First-principles data

r2SCAN+rVV10 run on monoclinic Rb2SiS3 (No. 12) finished: formation energy from the elements = -1.3 eV/atom
r2SCAN+U run on monoclinic nickel tungsten oxide NiWO4 (No. 13) finished: Λ_50 (r2SCAN+U phonon BTE, 300 K) = 37.9 nm, four-phonon contribution to the total scattering rate of heat-carrying phonons at room temperature (BTE, r2SCAN+U) = 3.5 %
r2SCAN run on LuHf5Si4 (Amm2) finished: density = 10.61 g/cm3, decomposition energy (negative if stable) = 42 meV per atom, atomization energy per atom = 6.27 eV/atom, DOS(E_F) = 0.74 per eV per atom
HSE06 run on NdPdBi (F-43m) (remark: 4f levels left out) finished: computed energy band gap = 0.3 eV
r2SCAN run on orthorhombic barium tin sulfide BaSn2S5 (No. 56) finished: rigidity modulus = 19 GPa, E = 47 GPa
G0W0 from r2SCAN run on monoclinic Hg2SiF5 (No. 8) finished: width of the occupied bands in r²SCAN-based single-shot GW = 9.53 eV
rev-vdW-DF2 run on orthorhombic Sr-Ir compound Sr3Ir (No. 62) finished: average volume per atom = 34 Å^3/atom
r2SCAN run on zincochromite (ZnCr2O4) finished: average volume per atom = 10 Å^3/atom; vs experimental value: volume = 10.32 Å³/atom (298 K, diffraction)
HSE06 run on Y2HfO5 (Pnma) finished: computed E_g^dir = 5.29 eV, computed fundamental gap including spin–orbit effects = 5.29 eV
HSE06+D3 run on monoclinic B2S2O9 (No. 5) finished: formation energy from the elements = -1.7 eV/atom
an optimally tuned hybrid (PBE-based) run on tetragonal magnesium cadmium zinc telluride MgCd2ZnTe4 (No. 82) finished: tuned short-range Fock exchange fraction α = 36.5 %, mean-square spread of the Wannier orbital chosen for optimal tuning = 3.46 Å²
r2SCAN+rVV10 run on Li2PdGe (F-43m) finished: bulk modulus B = 85 GPa
r2SCAN run on YTa2Ga4 (I4/mmm) finished: formation energy from the elements = -0.5 eV/atom
r2SCAN+DMFT at 600 K with a fixed double counting, paramagnetic, with an assumed rate for phonons run on orthorhombic Nd-Re-Fe compound NdRe2Fe10 (No. 71) finished: DMFT resistivity at 600 K = 89 micro-ohm cm
GW (G0W0 from r2SCAN) run on monoclinic Al(NO3)3·6H2O (No. 15) finished: computed energy band gap = 8.4 eV
r2SCAN+rVV10 run on tetragonal calcium tin telluride CaSn4Te5 (No. 139) finished: average volume per atom = 32 Å^3/atom